r²SCAN gives Al2 Co1 Cu1 in P4/mmm (at the lattice parameters of TiCuAl2) a mean nearest-neighbour distance of 2.715 Å and a mean distance d_avg of the 12 nearest atoms from the Co site of 2.735 Å.
GGA-PBEsol predicts that ordered In0.5Al0.5Ge in P4/mmm (remark: doubtful) has an average DOS within approximately ±0.2 eV of the Fermi level of 0.405 states/eV per atom and a mean Fermi speed of 10.33 10⁵ m/s.
MACE-MPA-0 (machine-learned potential) gives Sr2CdO2ClBr in I4mm an average volume per atom of 21.5 Å³ per atom.
r²SCAN predicts that Ga1 Li1 S4 Sn1 in I-4 has an average volume per atom of 23.5 Å³ per atom.
r²SCAN predicts that Ag1 As4 Zr2 in P-4m2 has a ρ_calc of 7.027 g cm⁻³, a mean nearest-neighbour distance of 2.693 Å, a unit cell dimension a of 3.740 Å, a c-axis lattice parameter of 9.966 Å and a mean distance d_avg of the 4 nearest atoms from the Ag site of 2.641 Å.
r²SCAN predicts that RbAgCaH4 in I4mm (remark: doubtful) has a directional harmonic mean hole mass ⟨1/mh*⟩⁻¹ of 1.187 m_e.
GGA-PBEsol predicts that ordered Cd0.5Hg0.5Se in R3m has a wavenumber of the lowest-lying optical phonon at the Brillouin zone centre (negative if imaginary) of 26.20 cm^-1 and an in-plane (⊥ c) lattice thermal conductivity at 300 K of 2.043 W m⁻¹ K⁻¹.
r²SCAN gives Be2SnSiP4 in I-4 (+3% biaxial strain in the (001) plane, other dimensions held) an energy relative to the unstrained structure of 20.03 meV/atom and a mean in-plane stress σ∥ (positive = tensile) of 5.497 GPa.
LMBJ gives 3R-WS2 (at 1.5 gigapascals) a calculated electronic band gap of 1.12 eV. As measured, WS2 (3R, R3m) at ambient pressure has an optical gap of 2.07 eV.
PET-OMat-S+D3(BJ) (machine-learned potential) predicts that S2 Se2 Te1 Zn5 in R3m has an incompressibility of 62 GPa.
HSE gives Al3 As3 Ga1 Sb1 in Pmm2 a calculated electronic band gap of 1.58 eV.
PET-OMat-S (machine-learned potential) predicts that Mg2 P4 Si1 Sn1 in I-4 has a Voigt–Reuss–Hill shear modulus of 31.84 GPa, a Young's modulus E in the Hill approximation of 81.77 GPa, a C11 of 95.61 GPa, a C12 of 46.86 GPa, a C13 of 50.17 GPa and a C33 of 82.78 GPa.
GGA-PBEsol gives Br6 Cd1 Li2 Sn1 in R3 ((10-10) in-plane biaxial strain of +1.5%) (remark: without LO-TO splitting) a highest phonon wavenumber at q = 0 (without LO–TO splitting) of 235 cm^-1.
PET-OMat-S (machine-learned potential) predicts that AgCuZnAl in F-43m has an average volume per atom of 14.7 Å³ per atom.
r²SCAN gives Au2 Ca1 Mg1 in C2/m an average DOS within approximately ±0.4 eV of the Fermi level of 0.420 states/eV per atom.
r²SCAN gives Ca3MgCdAl in I4/mmm an average volume per atom of 28.0 Å³ per atom.
HSE predicts that B1 V1 in Pnma (at the lattice parameters of MnB) has an average DOS within approximately ±0.2 eV of the Fermi level of 0.199 states/eV per atom.
GGA-PBEsol predicts that InSb-IV in Cmcm (uniaxially strained by +2.4% along [001], zero transverse strain) has a mean nearest-neighbour distance of 2.984 Å, a shortest In–neighbor distance in the first coordination shell of 3.010 Å and a maximum first-shell In–neighbour separation r_max of 3.607 Å.
GGA-PBEsol gives Zr4PdAg3 in P4/mmm a formation energy per atom of -0.20 eV/atom.
GGA-PBEsol predicts that Be2 Se3 Zn1 in Cc ((001) in-plane biaxial strain of +1.2%) (remark: without LO-TO splitting) has a highest phonon wavenumber at q = 0 (without LO–TO splitting) of 523 cm^-1.
r²SCAN gives Cd1 Hg3 S1 Te3 in Amm2 ((001) in-plane biaxial strain of -0.8%) an average volume per atom of 32.7 Å³ per atom.
PET-OMAD-S (machine-learned potential) gives As2 B5 P2 Sb1 in Imm2 an incompressibility of 137 GPa.
HSE12 predicts that Mo2WTiSi4 in Pmm2 has an average volume per atom of 14.6 Å³ per atom.
PET-OMat-S (machine-learned potential) predicts that Cu2 Ge1 Se4 Zn1 in I-4 has a C44 of 38.02 GPa, a Poisson's ratio νH in the Hill approximation of 0.301, an isotropic aggregate VP of 4.279 km s⁻¹, a polycrystalline shear wave velocity of 2.282 km s⁻¹ and a θD from elastic constants of 268.7 K. In experiments on Cu2 Ge1 Se4 Zn1 (I-42m), the Debye temperature is 260 K (polycrystal, from elastic constants, from ultrasonic pulse-echo speeds of sound).
HSE gives BiInS3 in P21/m a calculated electronic band gap of 1.96 eV. In experiments on BiInS3 (Pnma), the band gap is 1.3 eV (film, 500 nm, optical absorption).
HSE predicts that Li1 Zn3 in P6_3/mmc has an average volume per atom of 14.5 Å³ per atom.
HSE predicts that Al2 O4 Sr1 in Pnma (at the lattice parameters of CaAl2O4) has a calculated smallest valence-to-conduction band gap at the same k-point of 6.330 eV. As measured, unstrained Al2 O4 Sr1 (P21) has an optical gap of 6.5 eV (onset of fundamental absorption in VUV spectra).
GGA-PBEsol gives Hf1 O7 Si2 Sr1 in Cmcm a θD from elastic constants of 396.2 K.
MACE-MPA-0 (machine-learned potential) predicts that MgCd3SeSTe2 in Pm (remark: without LO-TO splitting) has a highest phonon wavenumber at q = 0 (without LO–TO splitting) of 273 cm^-1.
GGA-PBEsol predicts that Bi1 La6 O12 in R-3 has an average volume per atom of 16.2 Å³ per atom.
GW (G₀W₀@r2SCAN) predicts that Ga2 P2 Sr1 in P6_3/mmc has a calculated smallest valence-to-conduction band gap at the same k-point of 1.291 eV.
r2SCANh gives ZrTiGe2O8 in C222 a calculated electronic band gap of 4.12 eV.